Calculated properties

Ge$_{7}$Si [R3, no. 146], arsenic atom occupying a silicon lattice site (As$_{\mathrm{Si}}$), 1 in 4
functional: GFN1-xTB (tight binding)
density of states within about 0.4 eV of the Fermi level: 0.245 states/eV per atom

HfO2 [Pca21], (100) surface, 10.4 Å film
functional: r2SCAN meta-GGA
remark: doubtful: the cells may differ in a second way, such as a distortion that only some of them made, so their differences needn't come from the stated change
calculated smallest direct gap: 4.599 eV
observed: bulk HfO2 (monoclinic, P21/c): smallest direct gap = 5.61 eV (powder, 300 K, diffuse reflectance)

Pb$_{6}$Sn$_{4}$Se$_{3}$STe$_{6}$ [C2, no. 5]
functional: DFT-LDA
calculated band gap: 0.00 eV

TaCl$_{2}$I$_{2}$ [Immm, no. 71]
functional: HSE06@PBE
calculated widest gap near the Fermi level: 1.900 eV
calculated gap between filled and empty levels: 1.900 eV

PtIn2 [Fm-3m], (111) surface, 3.7 Å film
functional: DFT (PBE)
density of states within about 0.2 eV of the Fermi level: 0.695 states/eV per atom

Sc$_{2}$Ge$_{2}$S$_{5}$ [P$\bar{3}$m1, no. 164], sheet, 1 layer
functional: DFT-LDA
formation energy: -1.26 eV/atom

MgCdGa$_{4}$O$_{8}$ [F$\bar{4}$3m, no. 216]
functional: DFT (PBEsol)
formation energy: -1.98 eV/atom

Cs2GaBSe6 [P21]
functional: DFT (PBE)
formation energy: -0.69 eV/atom

CoNiSi4 [R-3m], Sn substituting for Si (10-fold site), 6.25% Sn
functional: DFT-LDA
density of states within about 0.4 eV of the Fermi level: 0.203 states/eV per atom

Ru$_{2}$Pt (010) [Immm, no. 71], 9.6 Å film
functional: DFT (PBE)
work function: 4.99 eV

WMoSe$_{2}$Te$_{2}$ [P$\bar{6}$m2, no. 187], neutral molybdenum-on-tungsten antisite (Mo$_{\mathrm{W}}$), 24-atom cell, from the pure elements
functional: DFT (PBE)
remark: doubtful: it includes the strain energy of another functional's geometry
formation energy: -0.42 eV

NbVO5 [Pmn21]
functional: DFT (PBE)
volume: 13.6 Å³/atom

PdAu, (11-20) film, about 8 Å thick
functional: HSEsol
calculated band gap: 0.00 eV

Fe$_{7}$Co [Im$\bar{3}$m, no. 229], zinc atom occupying an iron lattice site (Zn$_{\mathrm{Fe}}$) (next to 8 Fe), 3.57% Zn
functional: DFT (PBEsol)
lattice constant a: 5.607 Å
mean distance from the doped site to its 8 nearest neighbours: 2.458 Å
change in volume per atom: 0.531 %

ZrSnN$_{2}$Cl$_{2}$ [Pmm2, no. 25]
functional: PET-MAD-S 1.6+D3(BJ) (machine-learned potential)
volume: 19.4 Å³/atom

cubic perovskite CsSnBr$_{3}$
functional: rSCAN
formation energy: -1.43 eV/atom

Cr$_{3}$TaCN$_{3}$ (11$\bar{2}$0) [P3m1, no. 156], 6.9 Å film
functional: r2SCAN meta-GGA
remark: doubtful
work function: 4.05 eV

NiCu (100) [C2/m, no. 12], 6.2 Å film
functional: DFT (PBEsol)
mean distance to the nearest neighbour: 2.395 Å
distance between the film's outermost nuclei: 4.907 Å
shortest distance between two atoms: 2.340 Å

In$_{3}$GaSbP$_{3}$ [Amm2, no. 38]
functional: MACE-MPA-0 (machine-learned potential)
shear modulus (Hill average): 26.81 GPa
Young's modulus (Hill average): 70.33 GPa
highest zone-centre vibration of the computed cell: 316.5 cm⁻¹
energy of mixing from In3GaSb4 and In3GaP4 in the Amm2 structure: 8.402 meV/atom
Poisson's ratio (Hill average): 0.311
Vickers hardness (empirical estimate): 4.049 GPa

MgCdTi$_{2}$O$_{6}$ [R3, no. 146], tantalum atom occupying a titanium lattice site (Ta$_{\mathrm{Ti}}$) (site 1 of 2), 1 in 8
functional: DFT (PBEsol)
substitution energy: 1.46 eV

Ta$_{5}$NbC$_{3}$N$_{3}$ [Amm2, no. 38]
functional: r2SCAN meta-GGA
lattice constant a: 5.873 Å
lattice constant b: 9.149 Å
lattice constant c: 5.273 Å
density: 12.61 g/cm³
mean distance to the nearest neighbour: 2.107 Å
shortest distance between two atoms: 2.046 Å

TiGeO$_{4}$ [Cmmm, no. 65], indium atom occupying a germanium lattice site (In$_{\mathrm{Ge}}$), 12.5% In
functional: DFT-LDA
calculated widest gap near the Fermi level: 1.149 eV
calculated gap between filled and empty levels: 0.000 eV

wurtzite AlAs (10$\bar{1}$0), 3.4 Å film
functional: PBE+D3(BJ)
ionization potential: 5.53 eV
observed: AlAs (F-43m): ionisation energy = 6 eV

Hf2ZrS6 [C2/m]
functional: HSE06@PBE
calculated smallest direct gap: 1.855 eV